Task: estimate the HSE06 result for ordered Sc0.75In0.25N (I4/mmm) (external pressure of 1.5 GPa).
Answer: calculated E_gap 1.61 eV

Q: What does r²SCAN+D3(BJ) give for TeSe2 (C2) (-0.8% uniaxial deformation along [010])?
A: The calculated E_gap is 0.81 eV.

Q: What does DD-r²SCANH give for the zinc yttrium oxide ZnY2O4 (Fd-3m)?
A: The calculated E_gap is 5.47 eV.

Task: estimate the vdW-DF2 result for Ge2As2Te5 (P-3m1) (-2.25% uniaxial strain along [11-20]).
Answer: calculated E_gap 0.54 eV

Task: estimate the HSE06 result for ordered CdSe0.5Te0.5 (I-42d) (external pressure of 1 GPa).
Answer: calculated E_gap 1.47 eV

Q: What does WC give for the barium silver phosphide BaAgP (P-6m2) (-1.5% uniaxial deformation along [0001])?
A: The calculated E_gap is 0.00 eV.

Q: What does HSE06 give for the sodium lithium zirconium selenide NaLiZrSe3 (C2/m) (-0.8% (001) biaxial strain)?
A: The calculated E_gap is 1.79 eV.

Q: What does HSE06 give for intermetallic Sr2MgAlIn2 (Cm) (+2.25% uniaxial deformation along [010])?
A: The calculated E_gap is 0.00 eV.

Task: estimate the HSE06 result for TiSiC2 (P-4m2).
Answer: calculated E_gap 1.54 eV

Q: What does HSE06 give for Sn3Ge3S4Te2 (Cm)?
A: The calculated E_gap is 0.28 eV.

Q: What does PBEsol give for TaTe4 (P4/mcc) (+1.6% uniaxial strain along [001], other dimensions held)?
A: The calculated E_gap is 0.00 eV.
In the lab, unstrained TaTe4 (P4/mcc) shows a band gap of 0 eV (metallic, no gap).

Task: estimate the HSE06 result for Hf2ZrTiN4 (P4mm).
Answer: calculated E_gap 0.00 eV

Q: What does PBEsol give for ordered Mg0.5Zn0.5Se0.25S0.75 (C2)?
A: The calculated E_gap is 2.42 eV.

Q: What does HSE06 give for intermetallic CaZn2GaAl (Imm2) (in the unit cell of LaZn2GaAl)?
A: The calculated E_gap is 0.00 eV.

Task: estimate the PBEsol result for In2Si2S3O3 (P1) (+2% uniaxial deformation along [001], cell otherwise fixed).
Answer: calculated E_gap 1.61 eV

Task: estimate the B3LYP result for BaSi6N8O (Imm2) (-3.6% biaxial strain in the (001) plane).
Answer: calculated E_gap 6.11 eV